Formula & Symmetry & Case & Functional & Remark & Result & observed \\
\hline
GeSeS & Pmmn & - & r2SCAN & - & V/N 25 A^3/atom & - \\
Ti2CrCuS6 & No. 8 & - & r2SCAN & - & maximum local moment m$_{max}$ 2.66 Bohr magnetons; saturation magnetization 0.00 T; lowest energy among non-FM spin configurations, referenced to FM -4 meV per magnetic atom & - \\
KY$_2$AgO$_5$ & P4/mbm, tetragonal & - & r2SCAN & - & formation energy -2.4 eV atom⁻¹ & - \\
Cu3In & Pm-3m & - & r2SCAN & - & K$_0$ 129 GPa & - \\
Li$_2$AgAsS$_4$ & I$\bar{4}$, tetragonal & (001) slab & r²SCAN+rVV10 & - & surface formation energy 0.5 J m⁻² & - \\
tetragonal SrTiO$_3$ & - & - & HSEsol & - & computed minimum direct band gap 3.42 eV; density 5.29 g/cm3; energy relative to competing phases -49 meV/atom & band gap = 3.26 eV (perovskite, single crystal, 3 K, optical absorption); SrTiO3 (Pm-3m): density = 5.13 g/cm³ (specific gravity) \\
OsIrSiP$_7$ & Pc, monoclinic & - & r²SCANh & - & V/N 16 A^3/atom & - \\
wadeite-type Rb$_2$TiSi$_3$O$_9$ & - & (10$\bar{1}$0) slab, alt. termination & r2SCAN & may be polar & surface formation energy 2.1 J m⁻² & - \\
Dy$_{15}$AsO$_{24}$ & P1, triclinic & (1$\bar{3}$1) slab & r2SCAN & may be polar & surface formation energy 1.1 J m⁻² & - \\
Ti$_2$W$_3$SbAs$_9$ & C2/m, monoclinic & - & r2SCAN & - & formation energy -0.3 eV atom⁻¹ & - \\
AcP & Fm-3m & - & r²SCAN+rVV10 & - & V/N 31 A^3/atom & - \\
BiAl(AsO3)(BO3) & P1 & - & r2SCAN & - & shear modulus μ 16 GPa; modulus of elasticity 40 GPa & - \\
K3Na(TeO3)2 & P-3 & - & r²SCAN+rVV10 & - & density 3.71 g/cm3; energy relative to competing phases 22 meV/atom; cohesion energy 3.82 eV atom⁻¹ & - \\
Gd$_2$BeB$_2$O$_7$ & P$\bar{4}$2$_1$m, tetragonal & - & r2SCAN & the magnetic order is undecided & magnetic moment per atom 0.0 μ_B/atom & - \\
AgHg$_2$BS$_4$ & I$\bar{4}$2m, tetragonal & - & an optimally tuned hybrid (PBE-based) & - & optimally tuned α$_{SR}$ 24.0 %; second central moment of the Wannier function used in the tuning procedure 2.21 Å² & - \\
Co$_2$Al$_2$Ge & P3m1, trigonal & - & r2SCAN & - & density 6.20 g/cm3; cohesion energy 4.42 eV atom⁻¹; Fermi-level density of states 0.636 per eV per atom & - \\